Computed values

- MoSeTe (R3m), sheet, 4 layers: SevenNet-0+D3(BJ) (machine-learned potential) energy of cleavage 0.6 J/m^2
- wulfenite (PbMoO4) (I41/a), (001) surface, 12.3 Å film: PBE computed bandgap 2.8 eV
- Zr4C3N (#166): PET-OMAD-S (machine-learned potential) V/N 12 A^3/atom
- KFe2As2(101) slab (#139), 7.2 Å slab: PBEsol near-Fermi-level density of states (DOS, window half-width ≈ 0.2 eV) 0.774 states/eV per atom, spin polarisation in the vicinity of the Fermi level -49.50 %, largest local spin magnetic moment μ_spin 2.505 Bohr magnetons
- ZrTi2N3 (#164), neutral interstitial H atom, supercell of 24 atoms: rSCAN near-Fermi-level density of states (DOS, window half-width ≈ 0.4 eV) 0.364 states/eV per atom
- MnFeSSe (#25), freestanding sheet, 2 ML: rVV10 (remark: doubtful: the run may have ended in a false, metastable or unconverged electronic or spin state) near-Fermi-level density of states (DOS, window half-width ≈ 0.2 eV) 1.044 states/eV per atom, spin polarisation in the vicinity of the Fermi level -58.20 %, largest local spin magnetic moment μ_spin 1.393 Bohr magnetons
- WMo2(001) slab (#69), 20.2 Å slab: LDA (VWN) (remark: doubtful: it includes the strain energy of another functional's geometry) specific surface energy 3.3 J/m^2
- germanium phosphide (GeP), freestanding sheet: PBE a-axis lattice constant 3.662 Å, cell length b 21.46 Å, nearest-neighbor distance averaged over all atoms 2.368 Å, vertical distance between the top and bottom atoms 4.977 Å, average nearest-neighbor distance around P (CN = 3) 2.376 Å
- NbNi3(100) slab (#59), 4.2 Å slab: r2SCAN nearest-neighbor distance averaged over all atoms 2.429 Å, film thickness measured between the outermost atomic centers 2.090 Å, minimum distance between any two atoms 2.409 Å
- Li3PSe4 (I-42m): RPBE+D3 (remark: doubtful: it includes the strain energy of another functional's geometry) E_f -0.8 eV/atom
- WZ aluminum arsenide(11-20) slab, 4.0 Å slab: PBEsol specific surface energy 0.7 J/m^2
- BaPb3S4O12 (#6): LDA (remark: doubtful: it includes the strain energy of another functional's geometry) excess enthalpy over a mechanical mixture of Pnma PbSO3 and Pnma BaSO3 -2.142 meV/atom
- Ti6Ni7Ga16 (#225), neutral Ni vacancy defect (site 1 of 2), 29-atom cell, μi = μi(pure element): LDA (remark: doubtful: it includes the strain energy of another functional's geometry) formation energy E_f 1.3 eV
- CuAu-ordered AlGaN2 (P-4m2), Ge substituting for N, 1 in 16: PW91 total magnetization of the cell 1 Bohr magnetons, largest local spin magnetic moment μ_spin 0.149 Bohr magnetons
- KLaTi2O6 (I-42m): PBE (remark: doubtful: it includes the strain energy of another functional's geometry) E_f -3.0 eV/atom
- β-gallium(II) sulfide: PET-MAD-S 1.6+D3(BJ) (machine-learned potential) V/N 21 A^3/atom [observed: volume = 21.57 Å³/atom (diffraction)]